PbOsO3 [I41/amd], neutral Pb vacancy, 40-atom cell, from the pure elements / PET-MAD-S 1.6 (machine-learned potential) / formation energy: 0.85 eV
Heusler MgNi2In [Fm-3m], substitutional Sn impurity at the Mg site, 1 out of 8 / r²SCAN (remark: doubtful) / substitution energy: 0.21 eV
Ti6GaSi [P-6m2], substitutional Al impurity at the Si site, 1 out of 6 / r²SCAN / density of states within about 0.4 eV of the Fermi level: 0.854 states/eV per atom
Cs2AgVS4(010) [Fddd], thickness t = 17.4 Å / HSE06 / theoretical band gap: 1.88 eV
Ni8SnAs2(001) [P-1], thickness t = 6.0 Å / HSE06 / work function: 4.89 eV
ordered In0.75Al0.25N [Pm], neutral In monovacancy (site 6 of 6), calculated in a cell of 32 atoms / HSE06 / mean outward shift of the defect site's first shell of neighbours: 0.150 Å / largest shift of a host atom: 0.197 Å
ordered In0.5Ga0.5P0.75As0.25 [Fmm2], substitutional Al impurity at the Ga site, 1 out of 8 / GW (G₀W₀@r2SCAN) / theoretical widest gap near the Fermi level: 1.596 eV / theoretical gap between filled and empty levels: 1.596 eV
ordered Cd0.5Hg0.5S0.5Se0.5 [Pmn2_1] / LDA / theoretical band gap: 0.00 eV
CuAgB2Se4 [I-4] / LDA / formation energy: -0.04 eV/atom
SrSeO3(100) [P2_1/m], thickness t = 12.6 Å / r²SCAN / electron affinity: 1.05 eV
Ba3MgTa2O9 [P-3m1], substitutional Mo impurity at the Ta site, 1 out of 6 / r²SCAN (remark: doubtful: differences from other cells or methods may come from unequal k-meshes, smearings or other settings) / largest spin moment on one atom: 0.541 μB
Cs2PdHgCl6 [I4/mmm] / HSE06 / volume: 31.9 Å³/atom; vs lab value: volume = 30.03 Å³/atom (diffraction)
ordered Cs0.5K0.5NaSe0.5Te0.5 [P4mm] / PET-OMat-S (machine-learned potential) / volume: 35.7 Å³/atom
Ti3MoC3N [R3m], substitutional O impurity at the C site (site 1 of 3), 1 out of 12 / r²SCAN / lattice constant a: 3.042 Å / lattice constant c: 30.02 Å / mean distance from the doped site to its 6 nearest neighbours: 2.267 Å / change in volume per atom: 0.252 %
LiTlCl4 [C2/m], 2D sheet, 1-layer / LDA / ionization energy: 8.08 eV
CdMn2Br6 [P-31m] / r2SCAN+rVV10 / net magnetic moment: 1.11 μB/atom